When BaZrO3 (Pm-3m) is measured, the band gap is 5.02 eV (powder, diffuse reflectance).
Q: What does GW (G₀W₀@PBE) give for cubic BZO [Pm-3m, cubic]?
A: The calculated electronic band gap is 4.61 eV.

Q: What does DFT (LDA) give for magnesium metatitanate [P4mm, tetragonal] (external pressure of 15 GPa)?
A: The ΔV/V is -11.62 %.

Q: What does DFT (r2SCAN) give for MnFeNi6 [Cmmm, orthorhombic]?
A: The net magnetic moment μ is 1.36 μB per atom.

Q: What does revPBE+D3(BJ) give for α-SnO [P4/nmm] (-1.6% biaxial strain in the (001) plane)?
A: The min. optical phonon freq. at Γ (imag. as negative) is 108.2 cm-1.